Computed values

At the r2SCAN+U level, NiGa2CrO6 (C2/c) shows a bulk modulus of 180 GPa.
At the r2SCAN+rVV10 level, La₄Sb₂N₂Se (C2/m) shows a bulk modulus of 41 GPa.
At the DFT-r2SCAN level, Sr₂InIrO₆ (C2/m) shows a bulk modulus of 158 GPa.
According to DFT-r2SCAN, Zr₂NiSi (P2₁/m) has a bulk modulus of 143 GPa.
According to DFT-r2SCAN, MgPd₈Te₂ (C2/m) has a bulk modulus of 108 GPa.
According to DFT-r2SCAN, HfZr₂Al₂ (P4/mbm) has a bulk modulus of 116 GPa.
At the r2SCAN+rVV10 level, Mn₂TiSe₆ (C2/m) shows a bulk modulus of 33 GPa.
According to DFT-r2SCAN, MgPd₂Pt₄ (C2/m) has a bulk modulus of 205 GPa.
According to DFT-r2SCAN, CaMgSi (Pnma) has a bulk modulus of 53 GPa.
According to DFT-r2SCAN, Sc₂ZrPt₉ (P4/mmm) has a bulk modulus of 226 GPa.
At the DFT-r2SCAN level, CaIr₂Ga₂ (I4/mmm) shows a bulk modulus of 119 GPa.
At the r2SCAN+rVV10 level, SnSbAs₂ (Cm) shows a bulk modulus of 54 GPa.
According to DFT-r2SCAN, ScPt5Ga (P4/mmm) has a bulk modulus of 199 GPa.
According to DFT-r2SCAN, LiYCu₂P₂ (P-3m1) has a bulk modulus of 94 GPa.
According to DFT-r2SCAN, InZr₄S₈ (F-43m) has a bulk modulus of 50 GPa.
At the r2SCAN+U level, KAg2FeV2O8 (P-3) shows a bulk modulus of 91 GPa.
According to DFT-r2SCAN, Bi₂₅O₃₈ (P1) has a bulk modulus of 41 GPa.
According to DFT-r2SCAN, La₃ZnSi (P-1) has a bulk modulus of 37 GPa.
At the DFT-r2SCAN level, BaY₂Zn₃ (P4/mmm) shows a bulk modulus of 46 GPa.
According to r2SCAN+U, MnAlCrO₄ spinel (Imma) has a bulk modulus of 192 GPa.
According to r2SCAN+rVV10, Y4SnTeSe2 (P2/m) has a bulk modulus of 71 GPa.
According to DFT-r2SCAN, Dy(HCO₂)₃ (R3m) has a bulk modulus of 95 GPa.
At the DFT-r2SCAN level, marcasite-type FeSe₂ shows a bulk modulus of 125 GPa. As measured, it has a bulk modulus of 114.1 GPa (marcasite-type orthorhombic, single crystal, 300 K, single-crystal X-ray microdiffraction in diamond anvil cell).
At the DFT-r2SCAN level, LaZn2In2 (I4/mmm) shows a bulk modulus of 70 GPa.